BeCdHgSe3 (space group P3m1, No. 156), +0.5% equibiaxial strain in (0001) by PET-OMat-S (machine-learned potential) -> total energy per atom referenced to zero strain 0.312 meV/atom, average in-plane stress (σxx + σyy)/2 (tensile > 0) 0.384 GPa
BaSiF6 (space group R-3) by DFT (LDA) -> ΔEf -3.8 eV atom⁻¹ [measured: BaSiF6 (R-3m): formation enthalpy -2952 kJ/mol (standard-value table reproduced from Lange's Handbook)]
V5CuCo4 (space group P4/mmm, No. 123) by DFT-PBEsol -> elastic tensor component C33 333.6 GPa, elastic tensor component C44 118.4 GPa, Voigt-Reuss-Hill Poisson ratio ν_VRH 0.360, polycrystalline longitudinal sound velocity 6.359 km/s, transverse sound velocity vt of the polycrystalline aggregate 2.974 km/s, elastic-constant Debye temperature TD 442.3 K
OsS2Br12 (space group C2/m, No. 12), 1.5 GPa by MS0 -> highest spin magnetic moment among all atomic sites 1.394 Bohr magnetons